Computed values

According to GGA-PBE, a 2D sheet of BiSbTeSe2 has an E_mix (reference: BiSbTe3 and BiSbSe3 sheets of the same type) of 21.17 meV/atom.
According to r²SCAN, rutile ruthenium(IV) oxide has an electronic density of states near the Fermi level (within about 0.2 eV) of 0.509 states/eV per atom.
At the GGA-PBEsol level, the (110) surface of YAl2N3 (Cmc21) (10.0 Å film) shows a γ_surf of 1.75 J/m^2.
At the HSE06@PBE level, a (11-20) film of CdZn3S4 (about 8 Å thick (on the ordered crystal's own axes)) shows a theoretical lowest direct band-gap energy E_dir of 3.306 eV.
According to GGA-PBE, the (110) surface of InN (F-43m) (14.3 Å film) has a theoretical E_gap of 0.30 eV. Experimentally, bulk InN (zincblende, F-43m) has a band gap of 0.61 eV (direct).
At the GGA-PBEsol level, the (001) face of orthorhombic iridium monosilicide (12.5-Å-thick slab) shows an average distance from each atom to its closest neighbor of 2.391 Å, a geometric slab thickness excluding atomic radii of 11.35 Å and a shortest interatomic contact of 2.375 Å.
According to MS2, a film with its surfaces parallel to the (110) planes of tin (with a thickness of about 10 Å) has a theoretical E_gap of 0.00 eV.
At the LDA level, the (111) surface of Sc3Al (Pm-3m) (5.1 Å film) (remark: doubtful: it includes the strain energy of another functional's geometry) shows a γ_surf of 1.44 J/m^2.
According to GGA-PBE, the (11-20) face of InGaPSb (R3m) (8.6-Å-thick slab) has an ionisation energy of 4.80 eV.
According to HSE06@PBE, Sn2Si3C5 (Cm) has a theoretical largest Eg near the Fermi energy of 1.870 eV and a theoretical gap between the highest occupied and lowest unoccupied levels of 1.870 eV.
According to PET-OMat-S (machine-learned potential), yttrium tetraboride (P4/mbm) has a volume per atom of 10.1 Å^3/atom. In experiments on it, the volume is 10.16 Å³/atom (diffraction).
According to WC, the (100) surface of MoSi2-type FeAl2 (I4/mmm) (8.9 Å film) (remark: doubtful: it includes the strain energy of another functional's geometry) has a γ_surf of 2.74 J/m^2.